With PBE+U, we obtain for Ca3Mn2O6 (R-3c) a cell volume per atom of 12.1 A^3/atom.
Calculations on rhombohedral PbZnTe₂ (R3m, No. 160) with MACE-MPA-0 (machine-learned potential) yield a cell volume per atom of 37.7 A^3/atom.
Calculations on GdCo3B2 (P6/mmm) (-3% uniaxial strain along [0001]) with GGA-PBEsol yield a cell volume per atom of 10.5 A^3/atom. When unstrained GdCo3B2 (P6/mmm) is measured, the volume is 11.29 Å³/atom (diffraction).
With MACE-MPA-0 (machine-learned potential), we obtain for monoclinic Nb₂TiRe (P2/m, No. 10) a cell volume per atom of 16.8 A^3/atom.
With r²SCAN, we obtain for orthorhombic TaNb₂C₃ (Immm, No. 71) a cell volume per atom of 11.2 A^3/atom.
Calculations on zinc-blende AlP with GGA-PBEsol yield a cell volume per atom of 20.5 A^3/atom.
Calculations on tetragonal ordered Ge₀.₅Si₀.₅O₂ (I4₁md, No. 109) (uniaxial strain ∥ [110]: +1%) with rigid-ion Morse (force field) yield a cell volume per atom of 8.9 A^3/atom.
With GGA-PBEsol, we obtain for monoclinic Sc₅InN₆ (P2/m, No. 10) a cell volume per atom of 11.4 A^3/atom.
With PET-OMAD-S (machine-learned potential), we obtain for tetragonal B₂AsN (P4̄m2, No. 115) a cell volume per atom of 9.5 A^3/atom.
Calculations on trigonal PbGeBr₆ (P312, No. 149) with rev-vdW-DF2 yield a cell volume per atom of 34.5 A^3/atom.
With rigid-ion Morse (force field), we obtain for trigonal ordered Mg₀.₅Zn₀.₅O (P3m1, No. 156) (P3m1-type order, 33% pairs of dissimilar atoms) a cell volume per atom of 11.8 A^3/atom.
Calculations on orthorhombic RuCo₂PdSi₈ (Pmmm, No. 47) with GGA-PBEsol yield a cell volume per atom of 13.8 A^3/atom.
With GGA-PBE, we obtain for tetragonal Ge₅As₃ (P4/mmm, No. 123) (P4/mmm-type order, 42% pairs of dissimilar atoms) a cell volume per atom of 20.1 A^3/atom.
Calculations on rhombohedral Zn₂SnGeO₆ (R3, No. 146) with MACE-MPA-0 (machine-learned potential) yield a cell volume per atom of 10.8 A^3/atom.
With GGA-PBE, we obtain for orthorhombic DyCoTl (Pnma, No. 62) a cell volume per atom of 21.0 A^3/atom.
Calculations on Ni4P3S5 (R3) with r²SCAN yield a cell volume per atom of 14.2 A^3/atom.